We ran SOGGA on double perovskite Ba2FeMoO6 (space group Fm-3m) (-0.8% biaxial strain in the (110) plane) and found that its density of states N(E) averaged over approximately E_F ± 0.2 eV is 0.189 states/eV per atom, its spin polarization near the Fermi level is -100 % and its largest single-site spin moment (m_max) is 3.704 μ_B. When unstrained Ba2FeMoO6 (Fm-3m) is measured, the ordered moment is 4.1 μB (for Fe, 10 K, neutron powder diffraction). We ran r2SCAN on RhCo4RuMoTa (space group Amm2) (-3% [100] uniaxial strain) and found that its cell length a is 4.053 Å, its b is 5.300 Å, its length of lattice vector c is 9.107 Å, its crystal density is 12.17 g/cc, its mean nearest-neighbor separation is 2.503 Å and its distance from molybdenum to the closest atom in its first coordination shell is 2.525 Å. When SbNbO4 (space group Cmc21) is calculated with WC, the calculated band gap is 2.11 eV. As measured, SbNbO4 (Pna21) has a band gap of 3.1 eV (powder, diffuse reflectance). When Ni2PtCoGe2 (space group P4mm) (cell parameters taken from PdPtNi2Ge2) is calculated with PBEsol, the net magnetization is 0.08 μ_B/atom. We ran PBEsol on VLi3Te4 (space group P-43m) (remark: without LO-TO splitting) and found that its ω_max(Γ) is 380 cm^-1. We ran r2SCAN on Tl3Co2Mn (space group P4/mmm) and found that its net magnetization is 1.14 μ_B/atom. When NiGe2 (space group C2/m) (+3% [100] uniaxial strain) is calculated with WC, the density of states N(E) averaged over approximately E_F ± 0.2 eV is 0.355 states/eV per atom. We ran r2SCAN on GaCd2AuS4 (space group I-42m) (cell parameters taken from AgCd2GaS4) and found that its electron effective mass is 0.12 m0. When akimotoite (MgSiO3) (biaxial ε_∥ = +3%, (11-20) plane) is calculated with rigid-ion Morse (force field), the strain energy per atom is 12.82 meV per atom and the average in-plane stress (tensile positive) is 6.371 GPa. We ran r2SCAN on Al4GaNP4 (space group Imm2) (-1% uniaxial strain along [001]) and found that its electron effective mass is 0.24 m0. We ran PBEsol on LuYAsSb (space group R3m) and found that its mean atomic volume is 25.2 A^3/atom. We ran r2SCAN on MnCoPd2Ni8 (space group P-1) and found that its net magnetization is 1.02 μ_B/atom.